First-principles data

Calculations on Sn<sub>3</sub>S<sub>4</sub>Se<sub>2</sub> [Cm, #8] with r2SCAN+D3(BJ) yield a theoretical band gap of 1.3 eV.
Calculations on NiVSbO6 [Cc] with GGA-PBE (remark: not the ground state) yield a theoretical band gap of 0.3 eV.
With LAK, we obtain for CdIn<sub>2</sub>GeO<sub>6</sub> [P-6m2, #187] a theoretical band gap of 0.0 eV.
With HSE06, we obtain for SiP [C2/m] (on the lattice of GeP) a theoretical band gap of 1.2 eV. In experiments on unstrained SiP (Cmc21), the band gap is 1.71 eV.
Calculations on ordered GaP<sub>0.5</sub>As<sub>0.5</sub> [R-3m, #166] with GGA-PBEsol yield a theoretical band gap of 0.0 eV. Experiment gives GaP0.5As0.5 (alloy, F-43m) a band gap of 2.05 eV.
Calculations on NbW<sub>2</sub>CN<sub>2</sub> [P-6m2, #187] with PBE+SOC yield a theoretical band gap of 0.0 eV.
Calculations on Na<sub>3</sub>Cl<sub>2</sub>I [P-3m1, #164] with GW (G0W0@LDA) yield a theoretical band gap of 5.0 eV.
Calculations on TaNb3V2N6 [P3m1] (+1.5% biaxial strain in the (0001) plane, other dimensions held) with GGA-PBEsol yield a theoretical band gap of 0.0 eV.
Calculations on marcasite-type RuAs<sub>2</sub> [Pnnm, #58] (uniaxial strain ∥ [010]: +1.5%, transverse dimensions constant) with GW (G0W0@PBE) yield a theoretical band gap of 0.8 eV. In experiments on unstrained RuAs2 (Pnnm), the band gap is 0.69 eV (powder, temperature-dependent resistivity).
With RPBE, we obtain for Ag<sub>3</sub>Cu<sub>9</sub>Sn<sub>4</sub> [Pm, #6] (ε_[001] = +4.5%, uniaxial) a theoretical band gap of 0.0 eV.
With HSE06@PBE, we obtain for W₂SSeTe₂ [P3m1] (0.5 GPa) a theoretical band gap of 1.0 eV.
Calculations on TiNbN<sub>2</sub> [P-6m2, #187] (at 4 GPa) with r²SCAN yield a theoretical band gap of 0.0 eV.
With GGA-PBE, we obtain for ZnHgSeTe [Pmm2, #25] a theoretical band gap of 0.0 eV.
With MS2, we obtain for In<sub>2</sub>Ga<sub>2</sub>PAs<sub>2</sub>Sb [Pmm2, #25] (uniaxial strain ∥ [001]: +1.6%, transverse dimensions constant) (remark: doubtful: so small a gap may close between the k-points) a theoretical band gap of 0.0 eV.
Calculations on Sb<sub>5</sub>AsSe<sub>3</sub>Te<sub>3</sub> [P3m1, #156] with r2SCANh (remark: doubtful: the step to a band edge, which was taken from another method's bands, may not hold here) yield a theoretical band gap of 0.3 eV.
Calculations on BN [P-6m2, #187] with GW (G0W0@PBE) yield a theoretical band gap of 5.8 eV. As measured, it has an optical gap of 6.04 eV (deep-UV cryogenic micro-photoluminescence of the exciton).
With GGA-PBE, we obtain for MnAg [Pm-3m, #221] (using the CdAg cell parameters) a theoretical band gap of 0.0 eV.
Calculations on HP-LaPtSn with rSCAN yield a theoretical band gap of 0.0 eV.
Calculations on Bi<sub>2</sub>Rh<sub>2</sub>O<sub>7</sub> [Fd-3m, #227] with LAK yield a theoretical band gap of 0.0 eV.
Calculations on Cd2HgSTe2 [P3m1] with r2SCAN0 yield a theoretical band gap of 1.6 eV.
Calculations on YInN<sub>2</sub> [P4/mmm, #123] (at 3 GPa) with MS2 yield a theoretical band gap of 0.0 eV.
Calculations on GeSb<sub>2</sub>SeTe<sub>3</sub> [Cm, #8] with HSE06@PBE (remark: doubtful: the step to a band edge, which was taken from another method's bands, may not hold here) yield a theoretical band gap of 0.3 eV.
Calculations on LiBaGaF<sub>6</sub> [P-31c, #163] (ε_[0001] = +0.5%, uniaxial) with HSE06@PBE yield a theoretical band gap of 8.3 eV.
Calculations on Pb<sub>2</sub>SnTiO<sub>6</sub> [P4/mmm, #123] with r²SCAN yield a theoretical band gap of 2.2 eV.